compound & symmetry & theory & result & measured \\
\hline
HgPt$_3$Se$_2$ & R-3m, no. 166 & r2SCAN with spin-orbit coupling & electronic band gap (r2SCAN meta-GGA, SOC included) 0.00 eV & - \\
α-LaB$_3$O$_6$ & - & r2SCAN+rVV10 & net magnetic moment μ 0.00 μB/atom & - \\
C15 HfZn$_2$ & - & DFT (PBEsol) & cell volume per atom 15.8 A^3/atom & volume 16.34 Å³/atom (diffraction) \\
BiTaO4 & Cmc21 & r2SCAN+D3 & crystal density 9.20 g/cm³; decomposition energy ΔE$_d$ (compound minus competing phases) 20 meV atom⁻¹ & BiTaO4 (phase not stated): density 9.149 g/cm³ (from XRD lattice parameters) \\
KCu3S2 & P-3m1 & r2SCAN+rVV10 & crystal density 3.64 g/cm³; decomposition energy ΔE$_d$ (compound minus competing phases) 25 meV atom⁻¹; cohesive energy of the solid 3.81 eV atom⁻¹ & KCu3S2 (CsAg3S2 type, C2/m): density 4.46 g/cm³ (X-ray density, X-ray diffraction) \\
KNa$_2$VO$_4$ & I-42m, no. 121 & r2SCAN, of the electrons alone, at long wavelengths & refr. index 1.648; n$_{max}$ − n$_{min}$ 0.007 & - \\
Ga4Al2O9 & C2/m & r2SCAN meta-GGA & cell volume per atom 10.1 A^3/atom & - \\
CuHgSCl & Pmma & HSE06 hybrid DFT & calculated bandgap energy 2.05 eV & CuHgSCl (orthorhombic): band gap 1.52 eV (298 K) \\
Nb2In7C & R-3m & r2SCAN, from the optical spectrum & plasma frequency ω$_p$ of the free electrons 5.24 eV & - \\
KBaNbO$_4$ & P4/nmm, no. 129 & r2SCAN meta-GGA & crystal density 5.02 g/cm³; cohesive energy of the solid 5.83 eV atom⁻¹ & - \\
η-MgZn$_2$ & P6$_3$/mmc, no. 194 & r2SCAN meta-GGA & flat-surface absorptance averaged over the solar spectrum 23 %; quasi-static Q$_{LSPR}$ (−ε$_1$/ε$_2$) at 300 nm 2.56; reflectance at 300 nm 82 %; daylight transmittance at a film thickness of 10 nm 10 %; reflectance contrast between polarisations at 300 nm 2 points & - \\
Rh$_3$TlSn$_2$ & P6/mmm, no. 191 & anisotropic Eliashberg theory in PBEsol & anisotropic Eliashberg T$_c$ 0.0 K & - \\